{"compound": "Ba2SF2", "space_group": "P-3m1", "method": "vdW-DF-C09", "remark": "doubtful", "hole eff. mass (directional harmonic avg.) [m_e]": 2.268}
{"compound": "TiCuGa2", "space_group": "P4/mmm", "method": "GGA-PBEsol", "c13 [GPa]": 92.26, "c33 [GPa]": 215.3, "c44 [GPa]": 87.64, "Drude plasma energy ħω_p averaged over directions [eV]": 4.610, "Drude plasma frequency for light polarized in the basal plane [eV]": 4.306, "intraband plasma energy for polarisation parallel to the c axis [eV]": 5.163}
{"compound": "rubidium cadmium yttrium bromide (RbCdYBr6)", "space_group": "P312", "method": "r²SCAN-L", "mean atomic volume [A^3/atom]": 37.2}
{"compound": "Y2InN", "space_group": "C2/m", "method": "GGA-PBEsol", "mean atomic volume [A^3/atom]": 20.5}
{"compound": "Be4IrTl", "space_group": "F-43m", "method": "GGA-PBEsol", "mean atomic volume [A^3/atom]": 11.0}
{"compound": "Nb4Ni intermetallic", "space_group": "Fmmm", "method": "HSE", "formation energy from the elements [eV per atom]": -0.03}
{"compound": "Nb3Ru", "space_group": "Pm-3n", "method": "GGA-PBEsol", "mean atomic volume [A^3/atom]": 16.6}
{"compound": "calcium pyroniobate", "space_group": "C2/m", "method": "HLE16", "ε_∞ (isotropic average)": 3.261, "orientationally averaged refractive index in the long-wavelength limit": 1.806, "measured": "Ca2Nb2O7 (phase not stated): refractive index = 2.16 (single crystal, middle principal value)"}
{"compound": "hafnium zirconium tin sulfide (HfZrSnS6)", "space_group": "Cm", "method": "rVV10", "formation energy from the elements [eV per atom]": -1.27}
{"compound": "Cd5SSe4", "space_group": "R3m", "method": "SevenNet-l3i5+D3(BJ) (machine-learned potential)", "remark": "without LO-TO splitting", "maximum zone-center phonon frequency (no LO-TO splitting) [1/cm]": 262}
{"compound": "Cu2CdGeSe2S2", "space_group": "P1", "method": "HSE", "lowest zone-centre optic mode frequency (negative when imaginary) [1/cm]": 58.60}
{"compound": "lanthanum yttrium palladium oxide (LaY3Pd4O10)", "space_group": "Pm", "system": "biaxially strained by -2.4% in the (001) plane", "method": "r²SCAN", "distance from Pd to its farthest first-shell neighbor [Å]": 2.045, "lattice strain perpendicular to the (001) planes [%]": 3.003}
{"compound": "PbSi6C", "space_group": "P3m1", "method": "PET-OMat-S (machine-learned potential)", "remark": "without LO-TO splitting", "maximum zone-center phonon frequency (no LO-TO splitting) [1/cm]": 642}
{"compound": "dicopper oxide", "space_group": "Pn-3m", "method": "r²SCAN", "remark": "without LO-TO splitting", "maximum zone-center phonon frequency (no LO-TO splitting) [1/cm]": 653, "measured": "highest zone-centre phonon = 605 cm⁻¹ (cuprite, single crystal, infrared reflectance with Kramers-Kronig transformation)"}
{"compound": "Rh3Sn intermetallic", "space_group": "Pm-3m", "method": "SevenNet-0 (machine-learned potential)", "bulk modulus [GPa]": 198}
{"compound": "zirconium gallium selenide (ZrGaSe)", "space_group": "P4/nmm", "method": "GGA-PBEsol", "resistivity ρ at 300 K [μΩ·cm]": 28.0}
{"compound": "zirconium indium nitride (Zr3InN)", "space_group": "Pm-3m", "method": "vdW-DF-cx", "remark": "without LO-TO splitting", "maximum zone-center phonon frequency (no LO-TO splitting) [1/cm]": 517}
{"compound": "barium disulfide", "space_group": "I4/mmm", "method": "r²SCAN+D3(BJ)", "computed VBM–CBM gap [eV]": 1.55, "measured": "BaS2 (C2/c): band gap = 2.72 eV (nanostructure, diffuse reflectance)"}
{"compound": "SrNiAuCd", "space_group": "R3m", "method": "GGA-PBEsol", "bulk modulus [GPa]": 53}
{"compound": "1T-palladium diselenide", "system": "under an applied pressure of 4 GPa", "method": "r²SCAN+D3(BJ)", "volume change [%]": -5.201}
{"compound": "marcasite iron ditelluride", "space_group": "Pnnm", "system": "under an applied pressure of 4.5 GPa", "method": "PET-OMAD-S (machine-learned potential)", "Hill-averaged shear modulus G_H [GPa]": 72.71, "Hill-averaged Young's modulus [GPa]": 182.6, "Poisson's ratio (Hill)": 0.256, "polycrystalline longitudinal elastic wave velocity v_l [km/s]": 5.048, "v_t (polycrystal) [km/s]": 2.892, "Θ_D (elastic) [K]": 353.5}
{"compound": "barium magnesium antimonide (BaMg2Sb2)", "space_group": "C2/c", "method": "r²SCAN", "mean atomic volume [A^3/atom]": 32.1, "measured": "BaMg2Sb2 (P-3m1): volume = 31.92 Å³/atom (diffraction)"}
{"compound": "CaLiSn intermetallic", "space_group": "I4/mmm", "method": "DFT-LDA", "DOS within ~0.2 eV of E_F [states/eV per atom]": 0.594}
{"compound": "cadmium tin selenide (Cd4SnSe5)", "space_group": "I4/mmm", "system": "uniaxially strained by +1% along [110]", "method": "r²SCAN", "DOS within ~0.2 eV of E_F [states/eV per atom]": 0.132, "ΔE vs. the undeformed cell [meV per atom]": 0.589, "uniaxial normal stress (compression negative) [GPa]": 0.849}
{"compound": "ZnCd3Sb4P4", "space_group": "P1", "method": "r²SCAN", "theoretical density [g cm⁻³]": 5.441, "nearest-neighbor distance averaged over all atoms [Å]": 2.454, "cell length a [Å]": 6.124, "unit cell dimension b [Å]": 6.311, "length of lattice vector c [Å]": 9.039, "average nearest-neighbor distance around Cd (CN = 4) [Å]": 2.789}
{"compound": "Ta7Pt", "space_group": "I4/mmm", "method": "GGA-PBEsol", "DOS within ~0.2 eV of E_F [states/eV per atom]": 0.677}
{"compound": "Ca2MgNBi", "space_group": "P4/mmm", "method": "PET-OMAD-S (machine-learned potential)", "bulk modulus [GPa]": 63}
{"compound": "K2O", "space_group": "Pnma", "method": "optB88-vdW", "mean atomic volume [A^3/atom]": 19.8, "measured": "K2O (Fm-3m): volume = 22.22 Å³/atom (diffraction)"}
{"compound": "HgCd2TeSe2", "space_group": "Cm", "method": "Stillinger-Weber (force field)", "mean atomic volume [A^3/atom]": 29.8}
{"compound": "RbInSbH", "space_group": "P3m1", "method": "SevenNet-0+D3(BJ) (machine-learned potential)", "mean atomic volume [A^3/atom]": 30.0}
{"compound": "Bi2InSe4Cl", "space_group": "C2/m", "method": "r²SCAN", "remark": "doubtful: it relaxed to a cell whose proportions differ from the given one's by over 8%", "hole eff. mass (directional harmonic avg.) [m_e]": 0.566, "Hill-averaged shear modulus G_H [GPa]": 15.92, "Hill-averaged Young's modulus [GPa]": 39.87, "Poisson's ratio (Hill)": 0.252, "polycrystalline longitudinal elastic wave velocity v_l [km/s]": 2.700, "v_t (polycrystal) [km/s]": 1.555}
{"compound": "RbYLuF7", "space_group": "Amm2", "method": "GGA-PBEsol", "average electron effective mass [m_e]": 0.55}